DFT results

DFT (PBEsol) gives B2NAs (No. 160) a formation energy from the elements of 0.06 eV/atom.

r2SCAN+SOC predicts that Pb3WO5BrCl (Cmcm) (remark: doubtful) has a CBM effective mass of 2.30 m_0.

vdW-DF2 predicts that In2GaAl2Sb5 (No. 8) ((001) in-plane biaxial strain of -3%) has a strain energy per atom of 13.49 meV per atom and a mean in-plane stress (negative in compression) of -2.084 GPa.

DFT (PBE) predicts that hexagonal tungsten carbide (No. 187) has a formation energy from the elements of -0.22 eV/atom. In the lab, it shows a formation enthalpy of -38.07 kJ/mol (298 K).

DFT (LDA) predicts that HfSi2 (hafnium disilicide) (No. 191) (remark: doubtful: it includes the strain energy of another functional's geometry) has a ΔE (vs. Cmcm phase) of 462.7 meV per atom.

PET-OMat-S (machine-learned potential) predicts that PbSi2C3 (No. 119) has a formation energy from the elements of 0.45 eV/atom.

DFT (PBEsol) gives Fe2MnPt3Ni2 (No. 47) (remark: not the ground state) a net spin moment of 1.42 μB/atom.

GW (G0W0@PBE) predicts that CsCl-type cesium bromide (No. 221) has a calculated band gap of 6.50 eV. Experimentally, it has a band gap of 7.3 eV.

DFT (PBEsol) predicts that SnGe3 (No. 115) has a bulk modulus B0 of 58 GPa.

revTPSS gives SrZn2Sb2 (No. 164) (ε_[11-20] = +3%, uniaxial) (remark: doubtful) an average DOS within approximately ±0.2 eV of the Fermi level of 0.049 states/eV per atom.

optB88-vdW gives MoW3S8 (No. 44) ((001) in-plane biaxial strain of +0.8%) a reciprocal of the direction-averaged inverse hole effective mass of 0.665 m_0.

DFT (PBEsol) predicts that double perovskite Cs2AgInF6 has an aggregate compressional wave velocity VP of 3.484 km s⁻¹.

PET-OMat-S (machine-learned potential) predicts that NbFeB (No. 189) has a V/N of 11.1 Å3/atom. Experimentally, it has a volume of 11.22 Å³/atom (diffraction).

GFN1-xTB (tight binding) gives InGa2P3 (No. 146) (at 4.5 GPa) a V/N of 22.2 Å3/atom.

DFT (PBEsol) gives PbTi2SiO6 (No. 123) a calculated band gap of 1.57 eV.

DFT (PBEsol) gives an ultrathin sheet of Sn3Se5Te (remark: doubtful) an ionisation energy of 5.23 eV.

r2SCAN+D3(BJ) predicts that Sn2GeSi (No. 25) has a V/N of 27.6 Å3/atom.

revPBE predicts that B3N2Sb (Imm2) (on the lattice of B3N2As) has an average DOS within approximately ±0.2 eV of the Fermi level of 0.115 states/eV per atom.

DFT (PBEsol) gives TaNbC2 (No. 156) (remark: doubtful) an average DOS within approximately ±0.4 eV of the Fermi level of 0.445 states/eV per atom.

PBE+D3(BJ) gives SiGeN2F2 (No. 65) (remark: doubtful) a smallest first-neighbour distance of nitrogen of 1.798 Å.

DFT (r2SCAN) gives TaVN2 (No. 156) (ε_[0001] = -3%, uniaxial) an average transverse strain of 0.670 %.

DFT (PBE) gives Fe3PdPtNi (No. 156) (remark: doubtful: it includes the strain energy of another functional's geometry) a formation energy from the elements of 0.01 eV/atom.

rev-vdW-DF2 predicts that Mo2SeTe3 (No. 156) (ε_[11-20] = +0.5%, uniaxial) has a lattice parameter along the a axis of 3.477 Å, a lattice constant c of 13.78 Å, a ρ of 7.500 g cm⁻³, an average nearest-neighbour interatomic distance of 2.671 Å, a smallest first-neighbour distance of selenium of 2.568 Å and a maximum distance from Se to its first-shell neighbors of 2.572 Å.

EAM (force field) predicts that Cu (copper) (ε_[110] = -0.8%, uniaxial) has a V/N of 11.8 Å3/atom. As measured, unstrained Cu (Fm-3m) has a volume of 11.50 Å³/atom (diffraction).

rigid-ion Morse (force field) gives MgZnSi2O6 (No. 146) (remark: without LO-TO splitting) a highest optical phonon frequency at Γ of 920 cm-1.

DFT (PBEsol) predicts that Mo2IrCu (Pmm2) (at 8 GPa) has a lattice parameter along the a axis of 2.678 Å, a unit-cell edge length b of 4.321 Å, a lattice constant c of 4.711 Å, a ρ of 13.63 g cm⁻³ and an average nearest-neighbour interatomic distance of 2.654 Å.

GFN1-xTB (tight binding) predicts that marshite (copper iodide) has a V/N of 29.7 Å3/atom. When it is measured, the volume is 29.08 Å³/atom (diffraction).

r2SCAN+D3(BJ) predicts that an ultrathin sheet of BP (boron phosphide) (remark: without LO-TO splitting) has a highest optical phonon frequency at Γ of 982 cm-1.

DFT (LDA) predicts that Ta6AgAl (Pm-3) (-0.75% biaxial strain in the (001) plane) has an average DOS within approximately ±0.2 eV of the Fermi level of 1.369 states/eV per atom, a strain energy per atom of 2.416 meV per atom and a mean in-plane stress (negative in compression) of -3.080 GPa.

DFT (PBEsol) predicts that β-Si3N4 (P63/m) has an ε(0) of 8.3. Experiment gives it a static permittivity of 7.9 (ceramic, hot-pressed, at 10 GHz).

DFT (LDA) gives a sheet of Hf2Te3S3 (+1% biaxial strain in its plane) a workfunction of 4.85 eV.

DFT (PBEsol) predicts that rock-salt InAs (Fm-3m) has an average DOS within approximately ±0.2 eV of the Fermi level of 0.563 states/eV per atom and an avg. Fermi velocity vF of 8.410 10⁵ m/s.